DFT results

| Crystal | Space group | System | Method | Remark | Result | expt. |
|---|---|---|---|---|---|---|
| In$_5$GaP$_2$Sb$_4$ | Pmm2 | - | HSE06 | - | calculated maximum gap around the Fermi energy 0.311 eV; calculated HOMO-LUMO gap 0.311 eV | - |
| wurtzite ZnS | P6$_3$mc | neutral zinc self-interstitial, supercell of 36 atoms | HSE06@PBE | - | calculated maximum gap around the Fermi energy 1.829 eV; calculated HOMO-LUMO gap 1.575 eV | undoped ZnS (2H, P63mc): band gap = 3.91 eV (2 K, gap at Gamma) |
| KSrBr$_3$ | R-3 | neutral bromine vacancy, supercell of 30 atoms | HSE06 | - | calculated maximum gap around the Fermi energy 4.140 eV; calculated HOMO-LUMO gap 0.641 eV; M$_{tot}$ per cell 1 μ_B; maximum spin magnetic moment on a single atom 0.054 μ_B | - |
| La$_4$MnOSe$_6$ | P6$_3$mc | - | HSEsol | - | calculated maximum gap around the Fermi energy 2.495 eV; calculated HOMO-LUMO gap 2.495 eV; maximum spin magnetic moment on a single atom 4.444 μ_B | - |
| anatase-type SnO$_2$ | I4$_1$/amd | neutral oxygen self-interstitial, supercell of 30 atoms | HSE06@PBE | - | calculated maximum gap around the Fermi energy 2.807 eV; calculated HOMO-LUMO gap 2.807 eV | undoped SnO2 (tetragonal): band gap = 3.6 eV (bulk value) |
| Y2MnSe4 | Fd-3m | neutral Se interstitial, 28-atom cell | HSE06 | - | calculated maximum gap around the Fermi energy 1.462 eV; calculated HOMO-LUMO gap 1.462 eV; M$_{tot}$ per cell 20 μ_B; maximum spin magnetic moment on a single atom 4.581 μ_B | - |
| Ba$_5$Ta$_4$O$_{15}$ | P-3m1 | sulfur dopant on an oxygen site (site 1 of 3), on 1 of 15 sublattice sites | TASK | - | calculated maximum gap around the Fermi energy 3.081 eV; calculated HOMO-LUMO gap 3.081 eV | undoped Ba5Ta4O15 (hexagonal layered perovskite, P-3m1): optical gap = 3.97 eV (powder, 298 K, UV-vis diffuse reflectance) |
| CsAuZnSe$_2$ | Cmme | - | PBEsol+U | - | calculated maximum gap around the Fermi energy 1.741 eV; calculated HOMO-LUMO gap 1.741 eV | - |
| In2TeSe | Cm | - | r2SCAN0 | - | calculated maximum gap around the Fermi energy 1.711 eV; calculated HOMO-LUMO gap 1.711 eV | - |
| ordered In$_{0.625}$Ga$_{0.375}$Te$_{0.25}$Se$_{0.75}$ | P1 | lead dopant on an indium site (site 1 of 5), on 1 of 10 sublattice sites | r2SCAN+D3(BJ) | - | calculated maximum gap around the Fermi energy 0.263 eV; calculated HOMO-LUMO gap 0.000 eV | - |
| ordered In$_{0.625}$Ga$_{0.375}$P | Cm | neutral oxygen in an interstitial position, supercell of 32 atoms | HSEsol | - | calculated maximum gap around the Fermi energy 1.702 eV; calculated HOMO-LUMO gap 1.702 eV | - |
| InGa6N7 | R3 | C substituting for N (site 1 of 3), 1 in 14 | LDA | doubtful: the moment doesn't fit the electron count, so bands are partly filled on this k-mesh | calculated maximum gap around the Fermi energy 1.148 eV; calculated HOMO-LUMO gap 0.000 eV | - |
| VSn$_3$S$_6$Se$_2$ | Cm | - | CAM-B3LYP | doubtful | calculated maximum gap around the Fermi energy 3.448 eV; calculated HOMO-LUMO gap 3.448 eV | - |
| monoclinic ZnMoO$_4$ | - | germanium dopant on an oxygen site (2-fold site), 12.5% Ge-doped | HSE06 | - | calculated maximum gap around the Fermi energy 1.494 eV; calculated HOMO-LUMO gap 1.494 eV; M$_{tot}$ per cell 2 μ_B | undoped ZnMoO4 (wolframite, P2/c): band gap = 3.22 eV |
| LuTaO$_4$ | P2$_1$/c | - | HSE06 | - | calculated maximum gap around the Fermi energy 5.426 eV; calculated HOMO-LUMO gap 5.426 eV | - |
| ordered Ga$_{0.4}$Al$_{0.6}$P$_{0.8}$As$_{0.2}$ | Imm2 | - | HSE06 | - | calculated maximum gap around the Fermi energy 2.195 eV; calculated HOMO-LUMO gap 2.195 eV | - |
| In$_2$Po$_5$ | - | zinc dopant on an indium site in a sheet, on 1 of 10 sublattice sites | PBEsol | - | calculated maximum gap around the Fermi energy 0.768 eV; calculated HOMO-LUMO gap 0.000 eV | - |
| ordered Mg$_{0.125}$Zn$_{0.875}$S$_{0.5}$Se$_{0.5}$ | P3m1 | iodine dopant on a selenium site (site 3 of 4), 25% I-doped | HSE06 | doubtful: the moment doesn't fit the electron count, so bands are partly filled on this k-mesh | calculated maximum gap around the Fermi energy 1.246 eV; calculated HOMO-LUMO gap 0.000 eV; M$_{tot}$ per cell 0.774 μ_B; maximum spin magnetic moment on a single atom 0.218 μ_B | - |
| Ni$_3$V$_2$O$_8$ | Cmce | - | HSE06 | - | calculated maximum gap around the Fermi energy 3.451 eV; calculated HOMO-LUMO gap 3.451 eV; maximum spin magnetic moment on a single atom 1.702 μ_B | band gap = 2.35 eV (Kagome staircase, commensurate antiferromagnetic state, single crystal, 1.6 K, optical absorption), ordered moment = 2.28 μB (single crystal, for Ni, 0.1 K, single-crystal neutron diffraction) |
| InAl$_5$N$_3$As$_3$ | Cm | neutral arsenic vacancy (site 1 of 3), supercell of 36 atoms | HSE06 | - | calculated maximum gap around the Fermi energy 0.330 eV; calculated HOMO-LUMO gap 0.000 eV | - |
| ordered In$_{0.75}$Ga$_{0.25}$S | Pm | neutral indium vacancy (site 1 of 3), supercell of 32 atoms | LDA | - | calculated maximum gap around the Fermi energy 0.532 eV; calculated HOMO-LUMO gap 0.084 eV | - |
| KSn$_2$Se$_4$ | P1 | tellurium dopant on a selenium site (site 2 of 5), on 1 of 16 sublattice sites | mBEEF | - | calculated maximum gap around the Fermi energy 1.534 eV; calculated HOMO-LUMO gap 1.534 eV | - |
| Cu$_2$CdSiS$_4$ | Pmn2$_1$ | - | HSE06 | - | calculated maximum gap around the Fermi energy 2.337 eV; calculated HOMO-LUMO gap 2.337 eV | optical gap = 2.52 eV (at an unstated temperature, by diffuse reflectance spectroscopy) |
| LuAlB$_2$O$_6$ | R-3 | nitrogen dopant on an oxygen site, on 1 of 24 sublattice sites | HSE06 | - | calculated maximum gap around the Fermi energy 3.691 eV; calculated HOMO-LUMO gap 3.451 eV; M$_{tot}$ per cell 1 μ_B; maximum spin magnetic moment on a single atom 0.491 μ_B | - |
| TiGeO4 | P21212 | - | EV93 | - | calculated maximum gap around the Fermi energy 2.382 eV; calculated HOMO-LUMO gap 2.382 eV | - |
| ordered Cd$_{0.125}$Zn$_{0.875}$O | P3m1 | gallium dopant on a cadmium site, on 1 of 4 sublattice sites | HSE06 | doubtful: the k-mesh, or the interpolation on it, may be too coarse | calculated maximum gap around the Fermi energy 1.140 eV | - |
| HfZrSnS$_6$ | - | bismuth dopant on a tin site in a sheet, on 1 of 4 sublattice sites | HSE06 | - | calculated maximum gap around the Fermi energy 1.506 eV; calculated HOMO-LUMO gap 0.000 eV | - |
| Sr-åkermanite (Sr2MgSi2O7) | P-421m | - | LDA | - | calculated maximum gap around the Fermi energy 4.475 eV; calculated HOMO-LUMO gap 4.475 eV | optical gap = 7.0 eV (roughly, between 10 K and room temperature, from the excitation spectra of Eu²⁺) |
| KSrBrI2 | Cmcm | S substituting for Br, 16.7% S | r2SCAN | - | calculated maximum gap around the Fermi energy 3.284 eV; calculated HOMO-LUMO gap 0.932 eV | - |
| Ga$_2$TaSbO$_8$ | Cmmm | tin dopant on a gallium site, on 1 of 8 sublattice sites | PBEsol | - | calculated maximum gap around the Fermi energy 1.532 eV; calculated HOMO-LUMO gap 0.000 eV | - |
| GeS$_2$ | I-42d | - | evGW0@r2SCAN | - | calculated maximum gap around the Fermi energy 4.299 eV; calculated HOMO-LUMO gap 4.299 eV | GeS2 (amorphous): optical gap = 3.15 eV |
| ordered SnS$_{1.2}$Se$_{0.8}$ | - | arsenic dopant on a sulfur site (site 2 of 3) in a sheet, on 1 of 12 sublattice sites | HSE06 | - | calculated maximum gap around the Fermi energy 1.270 eV; calculated HOMO-LUMO gap 0.000 eV | - |